crystal  symmetry  case  measured  functional  remark  calculated largest energy gap near the Fermi level [eV]  calculated ε(lowest unoccupied) − ε(highest occupied) [eV]
CsPbCO3F  P-6m2  substitutional thallium on the lead site, 1 in 6  undoped CsPbCO3F (P-6m2): band gap 4.15 eV  HSE06  doubtful: the cell's symmetry or starting geometry may have kept it from a lower structure  3.735  0.000
ordered AlAs0.75Sb0.25  Cm  substitutional sulfur on the arsenic site (site 3 of 4), 1 in 12  -  HSE06  -  1.187  0.000